Sc$_2$S in P4/nmm by AM05 => average volume per atom 20.1 Å3/atom
NiO2F2 in P-1 by DD-r²SCANH => calculated band gap 2.33 eV
V$_2$TiMoSi$_4$ in Pmm2 by TPSS => average DOS within approximately ±0.2 eV of the Fermi level 0.671 states/eV per atom
AlN in P42/mnm, -1.5% uniaxial strain along [110] by SCAN => average volume per atom 10.7 Å3/atom [experiment: unstrained AlN (P63mc): volume 10.43 Å³/atom (diffraction)]